DFT results

When Ba5Mn5O13 (space group P4/m) (at the lattice parameters of Sr5Mn5O13) is calculated with HSE06, the magnetization M is 0.83 μB per atom.

When Cu2SrGeS4 (space group I-42m) is calculated with HSE06, the calculated direct gap E_g,dir is 2.111 eV.

We ran PBEsol on K2BaIrO4 (space group I-4m2) and found that its formation energy per atom is -1.61 eV/atom.

When Ba2ZnS3 (space group Pnma) is calculated with HSE06, the calculated band gap is 2.94 eV. In experiments on Ba2ZnS3 (Pnma), the band gap is 3.18 eV (powder, optical absorption spectrum).

We ran r2SCAN on ZrTa5C3Ge3 (space group P3m1) and found that its cell volume per atom is 17.3 A^3/atom.

We ran PET-OMat-S (machine-learned potential) on MnTa2Se4 (space group C2/m) and found that its cell volume per atom is 20.1 A^3/atom.

We ran r2SCAN on Hg2ZnSb2 (space group P3m1) and found that its density of states within about 0.2 eV of the Fermi energy is 0.397 states/eV per atom.

When CoCuAl5 (space group R3m) is calculated with PET-OMat-S (machine-learned potential) (remark: without LO-TO splitting), the maximum zone-center phonon frequency (no LO-TO splitting) is 365 cm⁻¹.

When YIn5AlN7 (space group R3m) is calculated with r2SCAN, the lattice parameter a is 3.274 Å, the unit-cell parameter c is 55.79 Å, the crystal density is 7.582 g/cm³, the mean nearest-neighbour (NN) spacing is 2.295 Å, the shortest N–neighbor distance in the first coordination shell is 2.181 Å and the maximum first-shell bond length around nitrogen is 2.353 Å.

We ran PBEsol+SOC on Hf2MnIr2NiAl2 (space group P-4m2) (at the lattice parameters of Ti2MnIr2NiAl2) and found that its density of states within about 0.2 eV of the Fermi energy is 0.450 states/eV per atom.

We ran mBEEF on 1T-Sc2CCl2 (space group P-3m1) and found that its effective mass of electrons is 0.62 mₑ.

We ran PBEsol+DMFT on Ba3FeTa2O9 (space group P-3m1) ((0001) in-plane biaxial strain of -1.5%) and found that its largest persistent d-electron local moment in the paramagnet is 3.829 μ_B and its largest instantaneous d-electron local moment is 3.856 μ_B.

We ran PET-OMAD-S (machine-learned potential) on ZrHg2Sb (space group I-4m2) (remark: without LO-TO splitting) and found that its maximum zone-center phonon frequency (no LO-TO splitting) is 138 cm⁻¹.

When ScGaN2 (space group P-3m1) is calculated with r2SCAN, the crystal density is 5.666 g/cm³, the mean nearest-neighbour (NN) spacing is 2.179 Å, the lattice parameter a is 3.101 Å, the unit-cell parameter c is 15.06 Å and the avg. NN distance at the Sc site (6 neighbors) is 2.219 Å.

When CuInSbO4 (space group Imma) is calculated with r2SCAN, the cell volume per atom is 13.6 A^3/atom.

When ordered HgSn0.5Ge0.5Sb1.5P0.5 (space group P1) (pressure: 4 GPa) is calculated with PBEsol, the lattice parameter a is 6.163 Å, the b-axis length is 5.937 Å, the unit-cell parameter c is 7.187 Å, the crystal density is 7.586 g/cm³, the mean nearest-neighbour (NN) spacing is 2.505 Å and the shortest Sb–neighbor distance in the first coordination shell is 2.612 Å.

We ran LDA on TaCo2 (space group Fd-3m) and found that its density of states within about 0.2 eV of the Fermi energy is 1.500 states/eV per atom, its spin polarization ratio near the Fermi energy is -7.35 % and its maximum local spin moment is 0.183 μ_B.

When SrC4O4 (space group I41/amd) is calculated with HSE06, the formation energy per atom is -1.23 eV/atom.

When Li2ZnGeO4 (lithium zinc germanate) (space group I-42m) is calculated with SevenNet-l3i5 (machine-learned potential) (remark: without LO-TO splitting), the maximum zone-center phonon frequency (no LO-TO splitting) is 676 cm⁻¹.

When MnFe4Co3 (space group Pmm2) is calculated with PBEsol (remark: doubtful), the density of states within about 0.2 eV of the Fermi energy is 1.279 states/eV per atom, the spin polarization ratio near the Fermi energy is 19.80 % and the maximum local spin moment is 2.072 μ_B.

When ZrTaSe4 (space group C2/m) is calculated with r2SCAN+rVV10, the lattice parameter a is 13.96 Å, the b-axis length is 3.622 Å, the unit-cell parameter c is 6.308 Å, the crystal density is 6.843 g/cm³, the mean nearest-neighbour (NN) spacing is 2.618 Å and the cell angle beta (conventional cell) is 116.5 deg.

When HfCo2Ni2Al3 (space group P-4m2) (on the lattice of HfCo2Ni2Ga3) is calculated with PBEsol, the density of states within about 0.2 eV of the Fermi energy is 0.736 states/eV per atom.

We ran LDA on PbO2 (lead dioxide) (space group I41/amd) and found that its density of states within about 0.2 eV of the Fermi energy is 0.505 states/eV per atom.

When LiAlSe2 (space group I-42d) is calculated with PBEsol, the crystal density is 3.448 g/cm³, the mean nearest-neighbour (NN) spacing is 2.436 Å, the lattice parameter a is 5.880 Å and the avg. NN distance at the Al site (4 neighbors) is 2.399 Å.

When Sc3S4 (space group Cmmm) is calculated with r2SCAN, the density of states within about 0.2 eV of the Fermi energy is 0.268 states/eV per atom, the G_H is 54.81 GPa, the Young's modulus (Voigt–Reuss–Hill average) is 133.0 GPa, the Poisson's ratio (Voigt–Reuss–Hill average) is 0.213, the aggregate compressional wave velocity V_P is 6.944 km s⁻¹ and the aggregate shear-wave velocity V_S is 4.192 km s⁻¹.

We ran TPSS on TaIr3Al2 (space group P4/mmm) (pressure: 10 GPa) and found that its density of states within about 0.2 eV of the Fermi energy is 0.256 states/eV per atom.

When FeRhPt (space group P4/nmm) is calculated with PBEsol+DMFT, the largest persistent d-electron local moment in the paramagnet is 2.292 μ_B and the largest instantaneous d-electron local moment is 2.658 μ_B.

When Y4PdAu2Zn (space group R-3m) is calculated with BEEF-vdW, the density of states within about 0.2 eV of the Fermi energy is 0.642 states/eV per atom.

When IrCo2Cu2Al (space group Imm2) is calculated with HSE06 (remark: doubtful), the cell volume per atom is 13.0 A^3/atom.

When L10 CoPt (space group P4/mmm) is calculated with r2SCAN, the cell volume per atom is 13.4 A^3/atom. In the lab, it shows a volume of 13.34 Å³/atom (diffraction).

We ran r2SCAN+rVV10 on ordered W0.25Mo0.75S1.75Te0.25 (space group Pm) and found that its calculated direct gap E_g,dir is 1.099 eV.

When CsVCl3 (cesium vanadium trichloride) (space group P63/mmc) (+1.5% biaxial strain in (0001), no Poisson relaxation) is calculated with vdW-DF2 (remark: doubtful: the run may have ended in a false, metastable or unconverged electronic or spin state), the magnetization M is 0.45 μB per atom.